DFT results

PdTl4I2 in I4/mmm, No. 139 | r²SCAN with spin-orbit coupling | E_inv (r2SCAN, negative for inverted bands) -3.32 eV
reidite-type HfSiO4 | r²SCAN | clamped-ion dielectric permittivity ε(∞) 4.02 | lowest optical phonon frequency ω_opt(Γ) 151 cm^-1 | frequency of the highest optical mode at the Γ point (LO–TO splitting included) 1026 cm^-1 | mean wavenumber of the polar vibrational modes 275 cm^-1 [measured: HfSiO4 (phase not stated): electronic permittivity 3.8]
ZrCd in P4/nmm, No. 129 | anisotropic Eliashberg theory in PBEsol | superconducting critical temperature T_c (anisotropic Migdal–Eliashberg) 2.1 K
LiCuTeI6 in R3 | r²SCAN+rVV10 | theoretical energy band gap 1.44 eV
MoSeBr in F-43m, No. 216 | optB86b-vdW | total magnetic moment per atom 0.00 μB per atom
InBF4 in Cmcm, No. 63 | the Bethe-Salpeter equation (on r²SCAN's bands) | lowest singlet exciton binding energy from the Bethe–Salpeter equation 1.304 eV | energy of the first bright exciton relative to the lowest singlet exciton 0.000 meV | energy of the first non-dark singlet exciton relative to the lowest singlet 0.000 meV | total oscillator strength of the lowest bright exciton 6.08 per nm³ | oscillator strength of the first bright exciton along its strongest polarization direction 18.2 per nm³ | singlet–triplet energy gap ΔE_ST 1854.8 meV
PbBiO2Br in Cmcm, No. 63 | HSE | E_form -1.18 eV/atom
K2Ti3O7 in P2_1/m, No. 11, gap: G0W0 | the Bethe-Salpeter equation (on r²SCAN's bands, from G0W0's gap) | theoretical excitation energy of the lowest bright exciton (using the G0W0 quasiparticle gap) 4.39 eV
NaReSiO6 in I-4, No. 82 | r²SCAN | E_form -2.08 eV/atom
TeO2 in P2_12_12_1, No. 19 | r²SCAN+rVV10 | mean refractive index change per unit pressure 20.86 10⁻³ per GPa | largest longitudinal-mode acousto-optic figure of merit 56.5 10⁻¹⁵ s³/kg | maximum Brillouin figure of merit n⁷p²/(ρv) 1063.7 10⁻⁹ m² s/kg
SrPdIn2 in Cmcm, No. 63 | r²SCAN | bandwidth of hyperbolic dispersion 0.00 eV | chroma 2 | lightness L* 77 | a* (+ red, − green) -2 | CIELAB b* -1 | lowest principal plasma energy 3.86 eV
CsUVO6 in P21/c | r²SCAN+rVV10 | volume per atom 17.1 A^3/atom [measured: volume 17.31 Å³/atom (diffraction)]